DFT results

| Formula | Space group | System | Method | Remark | Result | lab value |
|---|---|---|---|---|---|---|
| Hf3PTe3 | P2_1/m | neutral Te self-interstitial (Te(i)), 28-atom simulation cell | r²SCAN+SOC | - | electronic density of states near the Fermi level (within about 0.4 eV) 0.351 states/eV per atom | - |
| Mg4PdAg2 | R-3m | neutral Mg-on-Pd antisite, 28-atom cell | DFT-PBEsol | - | electronic density of states near the Fermi level (within about 0.4 eV) 0.322 states/eV per atom | - |
| Hf2VC3 | I4/mmm | substitutional B impurity at the C site (B(C)) (next to 2 Hf and 4 V), 1 of 15 replaced | DFT-PBEsol | - | substitutional energy 0.08 eV | - |
| CrCoB | Fmmm | (1 1 0) surface plane, 7.1 Å thick | DFT-PBEsol | doubtful | net spin moment 0.09 Bohr magnetons per atom | - |
| ScZrIn | I4mm | - | MACE-MPA-0 (machine-learned potential) | doubtful: it relaxed to a cell whose proportions differ from the given one's by over 8% | cell volume per atom 22.8 A^3/atom | - |
| Ba2LaRuO6 | R-3 | - | DFT-r2SCAN | not the ground state | maximum local spin moment 1.819 μB | Ba2LaRuO6 (P-1): ordered moment 1.96 μB (powder, for Ru, neutron diffraction) |
| Pt5In2Ga | Pbam | - | DFT-HSE06 | - | electronic density of states near the Fermi level (within about 0.4 eV) 0.251 states/eV per atom; enthalpy of mixing ΔH_mix from the Pbam end members Pt5Ga3 and Pt5In3 -6.788 meV per atom | - |
| Ta5W3 | P4/mmm | (110) surface, 11.4 Å film | DFT-r2SCAN | - | electronic density of states near the Fermi level (within about 0.2 eV) 0.829 states/eV per atom | - |
| CeIr2Sn2 | P4/nmm | - | DFT-PBEsol | - | unit cell dimension a 4.389 angstrom; unit cell dimension c 10.88 angstrom; volumetric mass density 12.07 g/cm^3; average nearest-neighbour interatomic distance 2.740 angstrom; shortest interatomic distance 2.544 angstrom | a = 4.499 Å (polycrystal) |
| L10 NiFe | - | - | optB86b-vdW | - | electronic density of states near the Fermi level (within about 0.2 eV) 0.654 states/eV per atom; Fermi velocity averaged over the Fermi surface 4.469 10⁵ m/s; spin polarization around the Fermi energy -31.91 %; maximum local spin moment 2.528 μB | Fe0.5Ni0.5 (alloy, Fm-3m): ordered moment 2.54 μB (single crystal, for Fe, 300 K, disordered, neutron scattering) |
| Rh3Cu | R-3m | (11-20) surface plane, 13.3 Å thick | DFT-PBEsol | - | electronic density of states near the Fermi level (within about 0.2 eV) 1.345 states/eV per atom | - |
| Ca2MgZn3 | R-3m | neutral Zn interstitial, 24-atom cell, from the pure elements | DFT-PBEsol | - | formation energy -0.05 eV | - |
| CaSb | P6_3/mmc | neutral vacant Sb site (Va(Sb)), supercell of 32 atoms, under antimony-rich conditions | r²SCAN-L | doubtful: it includes the strain energy of another functional's geometry | formation energy 0.72 eV | - |
| Na5NpO6 | C2/m | neutral vacant Na site (Va(Na)) (site 2 of 3), 36-atom simulation cell | DFT-PBEsol | - | average outward displacement of the defect's nearest neighbors 0.090 angstrom; maximum change in position of a host atom 0.224 angstrom | - |
| Ta4Se7S | Pm | - | r²SCAN+D3(BJ) | - | volumetric mass density 8.364 g/cm^3; average nearest-neighbour interatomic distance 2.554 angstrom; unit cell dimension a 5.984 angstrom; b-axis length 3.457 angstrom; unit cell dimension c 12.72 angstrom; angle between the a and c axes of the conventional cell 99.15 deg | - |
| La3Y2ScTe6 | C2/m | neutral Y vacancy, 36-atom cell, from the pure elements | PET-OMAD-S (machine-learned potential) | - | formation energy 1.61 eV | - |
| Ga6N3P2As | C222 | - | DFT-HSE06 | - | computed largest energy gap near the Fermi level 1.612 eV; computed energy gap between occupied and unoccupied states 1.612 eV | - |
| MoIr8 | I4/mmm | (1 0 0) surface plane, 16.3 Å thick | vdW-DF | - | E_vac − E_F 4.51 eV | - |
| CaAuCuGe2 | I-4m2 | (1 0 0) surface plane, 8.5 Å thick | DFT-r2SCAN | - | surface energy γ 0.97 J/m^2 | - |
| HfNb2Mo8 | C2/m | (0 0 1) surface plane, 13.7 Å thick | DFT-PBEsol | - | E_vac − E_F 3.85 eV | - |
| Sr2PtZn | P2_1/m | - | DFT-PBEsol | - | θ_D^el 185.6 K | - |
| tungsten diphosphide | Cmc2_1 | substitutional C impurity at the P site (C(P)) (5-fold site), 12.5% C substitution | DFT-PBEsol | - | electronic density of states near the Fermi level (within about 0.4 eV) 0.249 states/eV per atom | - |
| Hf4GaGeB2 | Amm2 | - | optPBE-vdW | - | electronic density of states near the Fermi level (within about 0.4 eV) 0.569 states/eV per atom | - |
| LaNi3Zn2 | Cmcm | (110) surface, 18.4 Å film | DFT-r2SCAN | - | E_vac − E_F 3.35 eV | - |